When Y2Ni2BiSb (R3m) (-1.5% equibiaxial strain in (0001)) is calculated with PET-OMat-S (machine-learned potential), the strain energy is 5.362 meV per atom and the mean in-plane normal stress in the tension-positive convention is -2.602 GPa.

We ran TASK on 4H-SiC (+1.5% equibiaxial strain in (0001)) and found that its electron effective mass is 0.34 m_0. Experiment gives unstrained SiC (4H, P63mc) an electron mass of 0.36 m_e (300 K).

We ran rVV10 on α-SnSe (+3.6% [001]/[100] shear strain) and found that its lowest zone-centre optic mode frequency (negative when imaginary) is 23.20 1/cm.

When HfTi2CN2 (P3m1) is calculated with DFT (PBE), the average DOS within approximately ±0.2 eV of the Fermi level is 0.363 states/eV per atom.

When Li2NbBiO6 (R3) (uniaxially strained by -2.4% along [1-100], zero transverse strain) is calculated with HSE06@PBE, the calculated minimum direct band gap is 3.031 eV.

When Pd2Si (P-62m) is calculated with DFT (PBEsol) (remark: without LO-TO splitting), the highest optical phonon frequency at Γ is 367 1/cm.

When MoTi2C2Si (P-6m2) is calculated with PET-OMat-S (machine-learned potential), the bulk modulus B0 is 206 GPa.

We ran DFT (PBE) on Mg6As3Bi (R-3m) (+0.75% equibiaxial strain in (0001)) and found that its average DOS within approximately ±0.2 eV of the Fermi level is 0.210 states/eV per atom.

When ZrMo2O8 (C2/c) is calculated with PET-OMat-S (machine-learned potential), the V/N is 13.5 Å^3/atom. Experiment gives it a volume of 13.00 Å³/atom (diffraction).

We ran PET-OMat-S (machine-learned potential) on rock-salt LuN (+1.6% equibiaxial strain in (001)) and found that its strain energy is 7.792 meV per atom and its mean in-plane normal stress in the tension-positive convention is 5.624 GPa.

When RuVO4 (P21/c) (+2% biaxial strain in the (001) plane, other dimensions held) is calculated with DFT (PBEsol), the average DOS within approximately ±0.4 eV of the Fermi level is 0.900 states/eV per atom, the strain energy is 14.06 meV per atom and the mean in-plane normal stress in the tension-positive convention is 12.43 GPa.

We ran DFT (PBEsol) on CrF3 (R-3c) and found that its V/N is 11.6 Å^3/atom.